TiO₂(B) | Buckingham (force field) | average volume per atom 11.9 Å^3/atom [expt.: TiO2 (P42/mnm): volume = 10.41 Å³/atom (diffraction)]
TaMoS₄ (Cm, #8) | optB88-vdW | average volume per atom 19.0 Å^3/atom
MgZnSiO₄ (Imma, #74) | DFT-r2SCAN | average volume per atom 9.5 Å^3/atom
BaSrHf₂O₆ (Cmmm, #65) | SevenNet-0 (machine-learned potential) | average volume per atom 14.5 Å^3/atom
Be (P6₃/mmc, #194) | DFT-PBE | average volume per atom 8.0 Å^3/atom [expt.: volume = 8.11 Å³/atom (diffraction)]
hawleyite (CdS) | PET-OMat-S (machine-learned potential) | average volume per atom 26.1 Å^3/atom [expt.: volume = 24.81 Å³/atom (diffraction)]
α-SnO | DFT (LDA) | average volume per atom 16.5 Å^3/atom [expt.: volume = 18.13 Å³/atom (296 K, diffraction)]
SrCaPBr (P4/mmm, #123) | DFT-PBE | average volume per atom 28.9 Å^3/atom
body-centered cubic V | WC | average volume per atom 13.0 Å^3/atom [expt.: volume = 13.83 Å³/atom (diffraction)]
Pt₂Al₃ (P3̄m1, #164) | DFT-PBEsol | average volume per atom 15.8 Å^3/atom
WRuO₄ (Cmmm, #65) | DFT-PBEsol | average volume per atom 10.7 Å^3/atom
BaSrZr₂O₆ (P4/mmm, #123) | DFT-PBE | average volume per atom 14.8 Å^3/atom
ScIn₂AlO₆ (Cm, #8) | r2SCAN+D3(BJ)-ATM | average volume per atom 11.7 Å^3/atom
ordered Si₀.₇₅Ge₀.₂₅ (P4̄m2, #115) | DFT-PBE | average volume per atom 21.2 Å^3/atom
LaPt₂Si₂ (P4/nmm, #129) | DFT-r2SCAN | average volume per atom 18.3 Å^3/atom
Mg₄AsBr₄Cl (P6̄, #174) | PET-OMAD-S+D3(BJ) (machine-learned potential) | average volume per atom 26.3 Å^3/atom